DFT results

Task: estimate the WC result for rhombohedral BiYMg2O6 [R3].
Answer: calculated Eg 1.9 eV

Task: estimate the rev-vdW-DF2 result for Sn2PtSe6 [P-31m].
Answer: calculated Eg 0.5 eV

Q: What does optB86b-vdW give for orthorhombic CdMg2Se2Te [Cmc21]?
A: The calculated Eg is 1.8 eV.

Task: estimate the N12 result for orthorhombic Au2BaP4 [Fddd] ((010) plane strained biaxially by +2%, remaining dimensions unchanged).
Answer: calculated Eg 0.2 eV

Q: What does HSE06 give for Rb2KRhF6 [Fm-3m]?
A: The calculated Eg is 4.7 eV.

Q: What does sX-LDA give for InAsO4 [C2221]?
A: The calculated Eg is 4.1 eV.

Q: What does TPSS give for InGaPAs [R3m] (-4.5% biaxial strain in the (0001) plane, other dimensions held)?
A: The calculated Eg is 0.4 eV.

Experimentally, unstrained TiSe2 (1T, normal state (1x1x1), P-3m1) has a band gap of 0.08 eV (300 K, ARPES).
Q: What does LDA give for 1T-TiSe2 [P-3m1] (+1.2% uniaxial strain along [1-100])?
A: The calculated Eg is 0.0 eV.